Simulation summary

Formula  Space group  Case  Method  Remark  Result  observed
cubic GeTe  Fm-3m  -  rev-vdW-DF2  -  VRH shear modulus G 39.40 GPa; Young's modulus E in the Hill approximation 92.61 GPa; elastic constant C11 142.9 GPa; elastic constant C12 -0.13 GPa; elastic constant C44 25.83 GPa  GeTe (R3m): shear modulus = 20 GPa (resonant ultrasound spectroscopy at room temperature), Young's modulus = 50.9 GPa (resonant ultrasound spectroscopy at room temperature)
Hf3Si3N8  R3  -  MACE-MPA-0+D3(BJ) (machine-learned potential)  -  VRH shear modulus G 82.94 GPa; Young's modulus E in the Hill approximation 213.8 GPa; elastic constant C11 284.4 GPa; elastic constant C12 111.3 GPa; elastic constant C13 104.1 GPa; elastic constant C33 313.6 GPa  -
L12 Pt3Ti  Pm-3m  -  EAM (force field)  -  VRH shear modulus G 47.57 GPa; Young's modulus E in the Hill approximation 133.1 GPa; elastic constant C11 261.2 GPa; elastic constant C12 199.1 GPa; elastic constant C44 63.32 GPa; ν_H 0.399  -
ZrSiC2  P3m1  -  PET-MAD-S 1.6 (machine-learned potential)  -  VRH shear modulus G 82.29 GPa; Young's modulus E in the Hill approximation 211.7 GPa; elastic constant C11 298.1 GPa; elastic constant C12 87.20 GPa; elastic constant C13 89.29 GPa; elastic constant C33 361.2 GPa  -
B4Al2P5As  Pmm2  -  PBEsol  doubtful  VRH shear modulus G 86.12 GPa; Young's modulus E in the Hill approximation 210.4 GPa; ν_H 0.222; Vickers hardness predicted by an empirical model 13.00 GPa; longitudinal acoustic velocity (polycrystalline average) 8.789 km/s; speed of sound (shear waves, polycrystal) 5.255 km/s  -
TiSiO4  F-43m  -  PBEsol  -  VRH shear modulus G 25.66 GPa; Young's modulus E in the Hill approximation 71.70 GPa; elastic constant C11 138.6 GPa; elastic constant C12 104.6 GPa; elastic constant C44 33.87 GPa  -
Sn2SSe3  P3m1  -  PBE+D3(BJ)  -  VRH shear modulus G 20.40 GPa; Young's modulus E in the Hill approximation 51.10 GPa; elastic constant C11 107.6 GPa; elastic constant C12 29.54 GPa; elastic constant C13 16.51 GPa  -
Cu2ClBr  R-3m  -  GFN1-xTB (tight binding)  -  VRH shear modulus G 23.57 GPa; Young's modulus E in the Hill approximation 64.11 GPa; elastic constant C11 108.5 GPa; elastic constant C12 60.45 GPa; elastic constant C13 62.78 GPa  -
Ni2SbBr  P-4m2  -  PET-OMat-S (machine-learned potential)  -  VRH shear modulus G 13.22 GPa; Young's modulus E in the Hill approximation 36.65 GPa; elastic constant C11 73.04 GPa; elastic constant C12 21.68 GPa; elastic constant C13 50.52 GPa; elastic constant C33 148.4 GPa  -
CdB2CGe  Pmn21  -  PET-OMat-S (machine-learned potential)  -  VRH shear modulus G 43.48 GPa; Young's modulus E in the Hill approximation 112.3 GPa  -
Mo3Ni  Pm-3m  -  PET-OMat-S (machine-learned potential)  -  VRH shear modulus G 46.27 GPa; Young's modulus E in the Hill approximation 129.7 GPa; elastic constant C11 228.4 GPa; elastic constant C12 214.0 GPa; elastic constant C44 122.0 GPa; ν_H 0.401  -
NbHfO4  P2_1/c  -  SevenNet-0 (machine-learned potential)  -  VRH shear modulus G 61.51 GPa; Young's modulus E in the Hill approximation 167.7 GPa; ν_H 0.363; longitudinal acoustic velocity (polycrystalline average) 6.216 km/s; speed of sound (shear waves, polycrystal) 2.885 km/s; elastic-constant Debye temperature T_D 416.1 K  -
Cu  -  -  PBEsol  doubtful  VRH shear modulus G 61.64 GPa; Young's modulus E in the Hill approximation 165.4 GPa; elastic constant C11 215.7 GPa; elastic constant C12 152.7 GPa; elastic constant C44 96.40 GPa; ν_H 0.341  shear modulus = 46 GPa (298 K, annealed), Young's modulus = 117 GPa (fcc), C11 = 168.4 GPa (single crystal, 300 K), C12 = 121.4 GPa (single crystal, 300 K), C44 = 75.4 GPa (cubic, single crystal, 298 K), Poisson's ratio = 0.35 (annealed)
Cu2OSe  P-4m2  -  MACE-MPA-0 (machine-learned potential)  -  VRH shear modulus G 9.17 GPa; Young's modulus E in the Hill approximation 26.46 GPa; elastic constant C11 100.5 GPa; elastic constant C12 49.90 GPa; elastic constant C13 64.45 GPa; elastic constant C33 147.8 GPa  -
cubic TaBiBa2O6  -  -  MACE-MPA-0+D3(BJ) (machine-learned potential)  -  VRH shear modulus G 51.61 GPa; Young's modulus E in the Hill approximation 137.8 GPa; elastic constant C11 259.4 GPa; elastic constant C12 79.30 GPa; elastic constant C44 34.93 GPa; ν_H 0.335  -
ScN  F-43m  fixed InN cell  PBEsol  -  VRH shear modulus G 48.01 GPa; Young's modulus E in the Hill approximation 124.8 GPa; elastic constant C11 142.3 GPa; elastic constant C12 84.42 GPa; elastic constant C44 67.41 GPa  -